First-principles data

Measurements on BP (F-43m) find a bulk modulus of 169 GPa. Within r²SCAN, zinc-blende boron monophosphide is found to have a compression modulus of 169 GPa.

Within r²SCAN+rVV10, SrMg2Ga2N4 (strontium magnesium gallium nitride) (space group Cm, #8) is found to have a compression modulus of 132 GPa.

Within PBEsol, Ti7Sn3H2 (titanium tin hydride) (space group Cmmm, #65) is found to have a compression modulus of 127 GPa.

Within PBEsol, Nb5Al2C3 (niobium aluminum carbide) (space group R-3m, #166) is found to have a compression modulus of 202 GPa.

Within r²SCAN, Hf4CN (space group Imma) is found to have a compression modulus of 163 GPa.

In the lab, Co4Ta2O9 (P-3c1) shows a bulk modulus of 170.6 GPa (equation-of-state fit to high-pressure cell volumes). Within r²SCAN+U+rVV10, Co4Ta2O9 (cobalt tantalum oxide) (space group P-3c1, #165) is found to have a compression modulus of 185 GPa.

Experimentally, CuMoO4 (γ, P-1) has a bulk modulus of 68 GPa (third-order Birch-Murnaghan fit, B' = 3.1, high-pressure powder XRD). gamma-CuMoO4 (space group P-1) was studied in r²SCAN+U, where its compression modulus equals 96 GPa.

Within r²SCAN+rVV10, AgCuSe2 (silver copper selenide) (space group P2_1/c, #14) is found to have a compression modulus of 71 GPa.

Within r²SCAN+U, Li2Fe3F8 (lithium iron fluoride) (space group P-1, #2) is found to have a compression modulus of 75 GPa.

Within r²SCAN+rVV10, Ni5Se8 (space group F-43m) is found to have a compression modulus of 75 GPa.

Sc3Fe7B2 (scandium iron boride) (space group P6_3/mmc, #194) was studied in r²SCAN, where its compression modulus equals 147 GPa.

Within r²SCAN, ScPd5Sb (scandium palladium antimonide) (space group P4/mmm, #123) is found to have a compression modulus of 148 GPa.

Within r²SCAN, Ag2CuSbTe4 (space group I-42m, #121) is found to have a compression modulus of 46 GPa.

InAl2N3 (indium aluminum nitride) (space group Cmc2_1, #36) was studied in PBEsol, where its compression modulus equals 178 GPa.

SnVO4 (space group Cmmm) was studied in r²SCAN+U, where its compression modulus equals 234 GPa.

the Hf-Mo-Al compound HfMoAl6 (space group P4/mmm, #123) was studied in r²SCAN, where its compression modulus equals 131 GPa.

Within r²SCAN, Ti5GeSb2 (space group I4/mcm) is found to have a compression modulus of 130 GPa.

the Mn-Rh-Pt compound Mn6RhPt (space group P4/mmm, #123) was studied in r²SCAN, where its compression modulus equals 123 GPa.

the Ca-Cu-Ga compound Ca2Cu3Ga6 (space group R-3c, #167) was studied in r²SCAN, where its compression modulus equals 78 GPa.

Ni3Zn (space group Pm-3m) was studied in r²SCAN, where its compression modulus equals 193 GPa.

Within r²SCAN+U+rVV10, iridium diphosphide (space group P2_1/c, #14) is found to have a compression modulus of 213 GPa.

the Sr-Pd-In compound SrPdIn4 (space group Cmcm, #63) was studied in r²SCAN, where its compression modulus equals 56 GPa.

Within r²SCAN, the Hf-Ta-Rh compound Hf2Ta2Rh (space group I4/mmm, #139) is found to have a compression modulus of 172 GPa.

the Ca-Ir-Ga compound CaIr2Ga2 (space group Fddd, #70) was studied in r²SCAN, where its compression modulus equals 104 GPa.

Within r²SCAN, CaGeF6 (space group R-3, #148) is found to have a compression modulus of 12 GPa.

Within r²SCAN+U, CrMoF6 (space group R-3) is found to have a compression modulus of 32 GPa.

Measurements on CuInSe2 (I-42d) find a bulk modulus of 53.6 GPa (chalcopyrite). chalcopyrite copper indium selenide (space group I-42d, #122) was studied in r²SCAN+rVV10, where its compression modulus equals 65 GPa.

Within r²SCAN+rVV10, C8N2F4 (space group P2_12_12_1, #19) is found to have a compression modulus of 13 GPa.

Sr2Mg2Sb3 (strontium magnesium antimonide) (space group C2/m, #12) was studied in r²SCAN+rVV10, where its compression modulus equals 40 GPa.

GaGeSbO6 (space group P42nm) was studied in r²SCAN+U, where its compression modulus equals 228 GPa.

K2Si2S5 (space group C2/c, #15) was studied in r²SCAN+rVV10, where its compression modulus equals 20 GPa.

Ca2ZnP2 (calcium zinc phosphide) (space group Cmc2_1, #36) was studied in r²SCAN+rVV10, where its compression modulus equals 60 GPa.